Simulation summary

cadmium metasilicate in Pmn21, No. 31 | HSE06 | computed energy gap 3.42 eV; vs experiment: CdSiO3 (P21/c): band gap 5.1 eV (powder, 10 K, synchrotron UV-VUV luminescence excitation edge)